We ran r2SCAN+rVV10+SOC on Cs2LuScTe4 (space group No. 166) (remark: doubtful: it includes the strain energy of another functional's geometry) and found that its enthalpy of formation is -1.52 eV/atom.
We ran HISS on C6H5IN2 (space group No. 2) (remark: doubtful) and found that its conduction-band effective mass is 4.68 m0.
As measured, C6H18Cl4P2Si (P21/c) at ambient pressure has a volume of 11.17 Å³/atom (120 K, diffraction). When C6H18Cl4P2Si (space group P21/c) (at 0.5 GPa) is calculated with PET-OMAD-S+D3(BJ) (machine-learned potential), the volume per atom is 9.9 Å³/atom.
When C5H4Br2OS2 (space group No. 15) (at 2 gigapascals) is calculated with vdW-DF-cx, the calculated E_g^dir is 2.280 eV.
We ran rev-vdW-DF2 on Sn2TaSe4Te2 (space group No. 156) and found that its volume per atom is 26.3 Å³/atom.
We ran DFT (PBEsol) on Ba2PdTe (space group No. 166) and found that its volume per atom is 37.6 Å³/atom.
When YLuAl2O6 (space group No. 164) (uniaxial strain ∥ [1-100]: +1%) is calculated with HSE06+BSE, the n(589 nm) with excitonic effects is 1.980.
When Gd6TaO12 (space group No. 148) is calculated with r2SCAN meta-GGA, the DOS near E_F (about ±0.4 eV) is 0.233 states/eV per atom, the near-E_F spin polarization is 93.13 % and the maximum spin magnetic moment on a single atom is 6.730 Bohr magnetons.
When C30H20 (space group No. 2) (at 1 gigapascals) is calculated with DFT-LDA (remark: doubtful), the m_h* (harmonic average over directions) is 6.842 m0.
We ran r2SCAN+rVV10 on Ge3Bi2Se6 (space group No. 160) (at 2 gigapascals) and found that its (V − V_0)/V_0 is -5.272 %.
When CmS2 (space group P21/m) (-1.6% uniaxial strain along [001]) is calculated with DFT (PBEsol), the maximum first-shell bond distance around curium is 2.882 angstrom and the ⟨ε_⊥⟩ is 0.392 %.
When Ta3PdPt2 (space group No. 123) is calculated with optB88-vdW (remark: doubtful: it includes the strain energy of another functional's geometry), the enthalpy of formation is -0.52 eV/atom.
We ran DFT-LDA on LiYTi2O6 (space group No. 146) (uniaxial strain ∥ [11-20]: -0.5%) and found that its calculated E_g^dir is 3.218 eV.
When MnFe2Co2 (space group No. 42) is calculated with SevenNet-0 (machine-learned potential) (remark: doubtful: it relaxed to a cell whose proportions differ from the given one's by over 8%), the frequency of the lowest Γ-point optical mode (negative values denote imaginary frequencies) is -59.78 cm-1.
When Zr6GeSb (space group No. 200) (keeping the Nb6GeSb lattice) is calculated with HSE06 hybrid DFT, the calculated E_gap is 0.00 eV.
We ran r2SCAN+rVV10 on RuRh2In3 (space group I4/mmm) and found that its calculated E_gap is 0.00 eV.
We ran HSE06 hybrid DFT on SrRu2Ga5 (space group No. 71) and found that its enthalpy of formation is -0.39 eV/atom.
When Mn2GeSe4 (space group No. 121) (-2.4% [001] uniaxial strain, lateral dimensions fixed) is calculated with PBEsol+DMFT, the maximum dynamically screened moment of a d shell in the paramagnetic state is 4.685 Bohr magnetons and the highest instantaneous on-site magnetic moment of the d electrons is 4.720 Bohr magnetons.
When ScHfAs (space group P4/nmm) is calculated with r2SCAN meta-GGA, the second-order elastic constant C33 is 218.8 GPa, the second-order elastic constant C44 is 61.28 GPa, the Poisson's ratio (Hill) is 0.276, the aggregate compressional wave velocity V_P is 4.726 km s⁻¹, the transverse wave speed c_T in a polycrystalline solid is 2.628 km s⁻¹ and the θ_D from the mean sound velocity is 321.7 K.
When TlSe-type InGaSe2 (space group I4/mcm) (+0.8% uniaxial strain along [110]) is calculated with PET-OMAD-S (machine-learned potential), the E(ε) − E(0) is 0.159 meV/atom and the tension-positive uniaxial stress is 0.261 GPa.
When Ru2RhCo4Ni (space group No. 123) is calculated with r2SCAN meta-GGA (remark: doubtful), the enthalpy of formation is 0.14 eV/atom.
We ran HSEsol on Ni3Pd3Ga2 (space group No. 47) (remark: doubtful) and found that its volume per atom is 12.9 Å³/atom.
When SbSe2 (space group No. 12) (keeping the AsSe2 lattice) is calculated with DFT-LDA (remark: doubtful: the cell's symmetry or starting geometry may have kept it from a lower structure), the calculated E_g^dir is 0.854 eV.
When NbMn2Fe (space group P4/mmm) (on the lattice of NbRu2Fe) is calculated with HSE06 hybrid DFT, the calculated E_gap is 0.00 eV.